Computed values

HfTiN2 (I41/amd); DFT-PBE; crystallographic density D$_x$ 9.79 g/cm³; energy above the lowest-energy combination of other phases 24 meV per atom; atomization energy per atom 7.23 eV/atom; DOS at the Fermi level 0.40 per eV per atom
lithium zinc titanium oxide (Li$_2$ZnTi$_3$O$_8$) (No. 160); DFT-r2SCAN; ΔE$_f$ -2.9 eV/atom
Ba(N3)Br (P21/m); DFT-HSE06; calculated bandgap 5.2 eV
uranium titanium vanadium oxide (UTiV$_2$O$_{10}$) (No. 70); DFT-r2SCAN; ΔE$_f$ -2.9 eV/atom
cadmium tin iodide (CdSnI$_4$) (No. 166); DFT-HSE06; calculated minimum direct band gap 2.57 eV
nickel beryllium boride (Ni$_3$BeB$_4$) (No. 25); DFT-r2SCAN; net magnetization 0.0 μB/atom
lithium lanthanum telluride (LiLaTe$_2$) (No. 14); r2SCAN+rVV10; crystallographic density D$_x$ 5.57 g/cm³; energy above the lowest-energy combination of other phases 24 meV per atom; atomization energy per atom 4.31 eV/atom
In$_3$SiTeZr (No. 129); r2SCAN, for the best-conducting or the mean polarisation; lowest plasmon resonance energy (max-conductivity or avg. polarization) 14.04 eV
barium calcium niobium oxide (BaCaNb$_2$O$_6$) (No. 44); DFT-r2SCAN; atomic volume 13 Å³ per atom
titanium indium boride (Ti$_3$InB) (No. 221); DFT-PBEsol; electron-phonon resistivity at 300 K along the direction of highest conductivity 51.55 μΩ cm; resistivity anisotropy ρ$_{max}$/ρ$_{min}$ 1.00; resistivity due to phonon scattering at 77 K, calculated with Ziman's formula 7.33 μΩ cm; temperature coefficient of the phonon-limited resistivity at 300 K 0.38 % per K; Drude scattering time τ at 300 K 10.1 fs; plasma frequency (PBEsol) 3.07 eV
Li$_2$MgSn$_2$ intermetallic (No. 139); DFT-r2SCAN; net magnetization 0.0 μB/atom
LiO$_6$SbW (No. 113); a learned potential, harmonic, on a structure that the potential relaxed and DFT didn't; lowest Γ-point optical phonon frequency from a machine-learned potential (negative if imaginary) 88 cm^-1; ML-potential frequency of the top Gamma-point phonon excluding the LO shift 997 cm^-1; lowest phonon frequency at cell-doubling wavevectors from a machine-learning potential (negative if imaginary) 36 cm^-1; most negative phonon frequency (MLIP, 0 if no imaginary modes) 0 cm^-1; maximum phonon frequency (machine-learning potential) 1005 cm^-1; ⟨ω$_{ph}$⟩ (ML potential) 415 cm^-1
CsHNb$_2$O$_5$ (No. 33); a learned potential, harmonic, on a structure that the potential relaxed and DFT didn't; lowest Γ-point optical phonon frequency from a machine-learned potential (negative if imaginary) 32 cm^-1; ML-potential frequency of the top Gamma-point phonon excluding the LO shift 1464 cm^-1; lowest phonon frequency at cell-doubling wavevectors from a machine-learning potential (negative if imaginary) 30 cm^-1; most negative phonon frequency (MLIP, 0 if no imaginary modes) 0 cm^-1; maximum phonon frequency (machine-learning potential) 1519 cm^-1; ⟨ω$_{ph}$⟩ (ML potential) 408 cm^-1
CdGeTe$_4$Tl$_2$ (No. 121); DFT-HSE06; calculated bandgap 0.7 eV
Nb2O2IBr3 (P1); r2SCAN+D4; calculated Kane energy at the minimum direct band gap 0.00 eV
α-RuP4 (P21/c); DFT-r2SCAN; atomic volume 16 Å³ per atom [experiment: RuP4 (P-1): volume = 15.44 Å³/atom (diffraction)]